DFT results

formula & symmetry & case & functional & remark & result & measured \\
\hline
Co$_{3}$Cu & Pmmn, No. 59 & - & DFT-LDA & - & net magnetization 1.2 μ_B/atom & - \\
triple perovskite barium cobalt niobate & - & +2.25% shear deformation between [0001] and [11$\bar{2}$0] & PET-OMat-S (machine-learned potential) & - & strain-induced change in total energy 1.163 meV atom⁻¹; σ$_{shear}$ 1.164 GPa & - \\
UPSe & P4/nmm, No. 129 & - & DFT (PBEsol) & - & net magnetization 0.7 μ_B/atom & UPSe (I4/mmm): saturation moment per atom 0.3433 μB (5 K, spontaneous moment from easy-axis magnetisation) \\
NiAs-type niobium(II) sulfide & - & under an applied pressure of 7.5 GPa & r2SCAN meta-GGA & - & density of states within about 0.2 eV of the Fermi energy 0.632 states/eV per atom; average band velocity magnitude at E$_{F}$ 5.487 10⁵ m/s & - \\
UIn & P4/mmm & - & r2SCAN meta-GGA & - & density of states within about 0.2 eV of the Fermi energy 1.500 states/eV per atom; average band velocity magnitude at E$_{F}$ 3.271 10⁵ m/s; spin polarization near the Fermi level 27.96 % & - \\
FeNiCu$_{2}$ & I$\bar{4}$m2, No. 119 & - & HSEsol & - & net magnetization 1.0 μ_B/atom & - \\
Sr$_{2}$CdPBi & P2$_{1}$/m, No. 11 & - & MACE-MPA-0 (machine-learned potential) & without LO-TO splitting & ω$_{max}$(Γ) 306 cm-1 & - \\
ZrPtS4 & P2/m & +0.5% uniaxial strain along [001] & evGW0@r2SCAN & - & calculated lowest direct band-gap energy E$_{dir}$ 1.955 eV & - \\
K$_{2}$Al$_{3}$ & I4/mmm, No. 139 & - & HISS+SOC & doubtful & hole conductivity effective mass (directional harmonic mean) 0.496 mₑ & - \\
YPt$_{3}$ & Pm$\bar{3}$m, No. 221 & fixed YSn$_{3}$ cell & r2SCAN meta-GGA & doubtful & average band velocity magnitude at E$_{F}$ 3.080 10⁵ m/s & - \\
ReSSe & P6$_{3}$mc, No. 186 & - & rev-vdW-DF2 & - & cell volume per atom 19 Å^3/atom & - \\
HfW$_{3}$Se$_{5}$Te$_{3}$ & P3m1, No. 156 & - & DFT (PBEsol) & - & density of states within about 0.4 eV of the Fermi energy 0.513 states/eV per atom & - \\
Lu2Si2S7 & C2/m & - & DFT (PBEsol) & - & cell volume per atom 23 Å^3/atom & - \\
WAlO4 & Cmmm & +1.5% uniaxial strain along [010], other dimensions held & vdW-DF-cx & - & density of states within about 0.2 eV of the Fermi energy 0.227 states/eV per atom & - \\
BaFeIrO$_{6}$ & P312, No. 149 & under an applied pressure of 1.5 GPa & CHGNet 0.3.0 (machine-learned potential) & - & G$_{H}$ 18.67 GPa; Young's modulus (Voigt–Reuss–Hill average) 51.23 GPa; elastic constant C$_{11}$ 107.5 GPa; elastic constant C$_{12}$ 65.94 GPa; elastic constant C$_{13}$ 49.07 GPa; elastic constant C$_{33}$ 76.58 GPa & - \\
Pb2FeTaO6 & Pmm2 & -1% uniaxial strain along [001] & HSE12s & not the ground state & net magnetization 0.5 μ_B/atom & - \\